In experiments on MoTe2 (P21/m), the formation enthalpy is -84 kJ/mol (powder, 298.15 K, quoted from O'Hare and Hope).
Task: estimate the r2SCAN+D4 result for hexagonal MoTe<sub>2</sub>.
Answer: formation energy per atom -0.31 eV atom⁻¹

Task: estimate the r2SCAN+rVV10 result for orthorhombic Zr<sub>3</sub>Co<sub>3</sub>CuSnBi<sub>2</sub> (space group Imm2).
Answer: formation energy per atom -0.33 eV atom⁻¹

Q: What does r²SCAN give for orthorhombic InO (space group Pbca)?
A: The formation energy per atom is -1.45 eV atom⁻¹.

Task: estimate the r²SCAN result for CdTa2N4 (space group Fd-3m).
Answer: formation energy per atom -0.89 eV atom⁻¹

Q: What does r²SCAN give for NaB12 (space group Fm-3m)?
A: The formation energy per atom is 0.09 eV atom⁻¹.

Q: What does r2SCAN+rVV10 give for orthorhombic LiVWS<sub>4</sub> (space group Pmma)?
A: The formation energy per atom is -1.16 eV atom⁻¹.

In the lab, Hg2WO4 (phase not stated) shows a formation enthalpy of -958 kJ/mol, or -1.42 eV/atom (298 K).
Task: estimate the HSE06 result for monoclinic Hg<sub>2</sub>WO<sub>4</sub> (space group P2<sub>1</sub>/c).
Answer: formation energy per atom -1.35 eV atom⁻¹

Q: What does r2SCAN+rVV10 give for CoSn3F3 (space group R3m)?
A: The formation energy per atom is -1.57 eV atom⁻¹.

Task: estimate the r²SCAN result for tetragonal Sc<sub>2</sub>Pt<sub>2</sub>GeTe (space group I-42d).
Answer: formation energy per atom -1.19 eV atom⁻¹

Task: estimate the vdW-DF3-opt2 result for monoclinic Ba<sub>2</sub>Al (space group C2/m).
Answer: formation energy per atom -0.10 eV atom⁻¹

Q: What does r2SCAN+rVV10 give for cubic Ag<sub>3</sub>Ge<sub>2</sub>Si<sub>3</sub>P<sub>6</sub> (space group I-43m)?
A: The formation energy per atom is -0.15 eV atom⁻¹.

Q: What does r²SCAN give for monoclinic BaLaThCu<sub>2</sub>AuBi<sub>4</sub> (space group Cc)?
A: The formation energy per atom is -0.69 eV atom⁻¹.